Ti$_{5}$C$_{2}$N$_{3}$ [R-3m] by GFN1-xTB (tight binding) → frequency of the lowest Γ-point optical mode (negative values denote imaginary frequencies) 98.88 cm⁻¹
alpha-Cr$_{2}$O$_{3}$, +0.5% (11-20) biaxial strain by rigid-ion Morse (force field) → volume 9.9 Å^3/atom; vs measured: unstrained Cr2O3 (R-3c): volume 9.64 Å³/atom (diffraction)
SnSi5Ge6 [Cm], +2.4% uniaxial strain along [100], other dimensions held by PET-OMAD-S (machine-learned potential) → strain energy 5.128 meV atom⁻¹, uniaxial stress σ (positive in tension) 3.053 GPa
EuTiO3 [Pm-3m], at 6 GPa by DFT (PBEsol) → lattice constant a 3.841 Å, theoretical density 7.260 g/cm^3, average nearest-neighbor distance 2.080 Å, shortest Eu nearest-neighbour distance 2.716 Å, distance from Eu to its farthest first-shell neighbor 2.716 Å, volume strain ε$_{V}$ -2.858 %; vs measured: EuTiO3 (cubic perovskite, Pm-3m) at ambient pressure: a = 3.905 Å; EuTiO3 (perovskite type, Pm-3m) at ambient pressure: density 6.952 g/cm³ (X-ray cell volume)
Al$_{3}$As$_{2}$Sb [I-4m2], +1% (001) biaxial strain by DFT (PBE) → frequency of the lowest Γ-point optical mode (negative values denote imaginary frequencies) 72.43 cm⁻¹
TaNb2P3 [Cm], Cm order with 25% unlike pairs by DFT (PBE) → theoretical band-gap energy 0.00 eV
In$_{3}$La [Pm-3m] by vdW-DF-cx → K$_{0}$ 58 GPa
GaAl3O6 [R-3], +2% uniaxial strain along [11-20], other dimensions held by DFT (PBEsol) (remark: doubtful) → hole eff. mass (directional harmonic avg.) 1.908 m0